Crystal  Symmetry  System  Method  Remark  Result  experiment
Cu$_2$MgSSiTe$_3$  Cm, no. 8  -  r2SCAN+rVV10  -  volume per atom 24.9 Å^3/atom  -
BiGaO3  Cmc21  -  r²SCAN  -  incompressibility 98 GPa  -
ordered K$_{0.5}$Na$_{0.5}$SbS$_2$  C2, no. 5  Sn$_{Sb}$ center  derived from HSE06, and from the study of a defect (r2SCAN+rVV10, against HSE06's band edges, with one trapped carrier's self-interaction removed)  -  impurity acceptor level depth, measured from the closest band edge 0.62 eV  -
Ge$_5$La$_8$Se  I$\bar{4}$, no. 82  -  HSE06  -  computed band gap E$_g$ 0.00 eV  -
GaLiO$_4$Zn$_2$  Pmn2$_1$, no. 31  -  r²SCAN  -  ΔH$_f$ -1.93 eV per atom  -
Ga$_{14}$La$_3$Pb$_2$  I4/mmm, no. 139  (001) face  the study of adsorption in HSE06+D4 (starting from r2SCAN's structures)  -  O adsorption energy (HSE06+D4) 0.81 eV  -
CoPt  P63/mmc  -  r²SCAN  -  ρ 15.73 g/cm^3; energy relative to the most stable decomposition products 51 meV per atom; DOS at E$_F$ 0.72 per eV per atom  CoPt (P4/mmm): density 15.7 g/cm³ (permanent-magnet alloy, 76.7 wt% Pt)
Sc4Nb2C5  P-3m1  -  r²SCAN  -  ΔH$_f$ -0.66 eV per atom  -
kesterite-type Cu$_2$MgSe$_4$Sn  -  H$_{i}$ center  a hydrogen-like model (on r2SCAN's band mass)  a hydrogen-like estimate  depth of the donor charge transition level from the CBM 0.01 eV; trap depth of the deepest defect level, relative to the nearest band edge 0.01 eV  -
CN$_4$Sc$_2$Ti$_3$  Cmcm, no. 63  -  r²SCAN  -  ΔH$_f$ -1.83 eV per atom  -
RhPdAuIn2  Pmc21  (001) surface  r2SCAN+rVV10  -  γ$_{surf}$ 1.19 J/m^2  -
InPdRhZn  F$\bar{4}$3m, no. 216  (110) face  RPBE  -  ΔE_H (RPBE) -0.26 eV  -
ordered Ba$_{0.5}$Sr$_{0.5}$As  P$\bar{6}$2m, no. 189  (10$\bar{1}$1) face  r²SCAN  -  γ$_{surf}$ 0.66 J/m^2  -
RhSe$_5$TlZn$_3$  P3m1, no. 156  -  HSE06  -  volume per atom 23.1 Å^3/atom  -
Au$_6$InPd  I4/mmm, no. 139  -  r²SCAN  -  modulus of elasticity in shear 26 GPa; E-modulus 72 GPa  -
GeO$_4$Zr  I4$_1$/a, no. 88  -  r²SCAN  -  volume per atom 10.5 Å^3/atom  volume 10.41 Å³/atom (diffraction)
Au$_6$LiNi  Fm$\bar{3}$m, no. 225  -  r²SCAN  -  net spin moment 0.00 μB per atom  -
Al$_4$Ba$_6$Lu$_2$O$_{15}$  P2/c, no. 13  (100) face  r²SCAN  perhaps lowered by a distortion  γ$_{surf}$ 1.04 J/m^2  -
Zr2TaGa  Fm-3m  -  r²SCAN  -  incompressibility 123 GPa  -
GeO$_8$Pt$_3$  C2/m, no. 12  -  r²SCAN  -  net spin moment 0.00 μB per atom  -
SrPt2As2  I4/mmm  (101) surface  r²SCAN  -  γ$_{surf}$ 0.41 J/m^2  -
Co$_2$RuSc$_8$  C2/m, no. 12  (11$\bar{1}$) face, NSP calculation  r2SCAN+rVV10  -  workfunction 2.91 eV  -
In$_3$Li$_3$Se$_4$SiTe$_4$  Pc, no. 7  -  r2SCAN+rVV10  -  modulus of elasticity in shear 11 GPa; E-modulus 29 GPa  -
Mg$_5$Si$_4$Y$_6$  Immm, no. 71  -  r²SCAN  -  volume per atom 24.4 Å^3/atom  -